Computed values

NaCuH2O2 (space group Pm) by PBE+D4 → computed VBM–CBM gap 0.6 eV
TiMoS4 (space group P-6m2), -3% biaxial strain in the (0001) plane by r2SCAN+D3(BJ) → computed VBM–CBM gap 0.0 eV
ScBi2GaO6 (space group R3), -1.5% uniaxial strain along [0001], other dimensions held by revPBE → computed VBM–CBM gap 3.1 eV
ordered Ga0.5Al0.5Te, nanosheet, +0.8% biaxial strain in its plane by DFT-r2SCAN → computed VBM–CBM gap 2.1 eV
Sr2ZrRuO6 (space group I4/m), +2.4% biaxial strain in the (001) plane by DFT-r2SCAN → computed VBM–CBM gap 0.0 eV
scheelite LaNbO4, -1.5% biaxial strain in the (001) plane by DFT-PBEsol → computed VBM–CBM gap 4.2 eV [observed: unstrained LaNbO4 (monoclinic fergusonite, C2/c): band gap = 4.35 eV (powder, UV-vis diffuse reflectance)]
CdMgZn2Se4 (space group P-42m), +0.8% biaxial strain in the (110) plane by DFT-PBEsol → computed VBM–CBM gap 1.0 eV
Ba2TiPbO6 (space group Amm2), +1.5% biaxial strain in the (001) plane by DFT-PBE → computed VBM–CBM gap 0.4 eV
Sn3MgO4, sheet, +0.75% biaxial strain in its plane by PBE+D3(BJ) → computed VBM–CBM gap 2.6 eV
beta-Ge3N4 (space group P6_3/m), started as P63 by WC → computed VBM–CBM gap 1.9 eV
CdPdO2 (space group Pmna) by DFT-r2SCAN → computed VBM–CBM gap 1.1 eV
TaSbO5 (space group C2/m) by HSE06@PBE → computed VBM–CBM gap 3.5 eV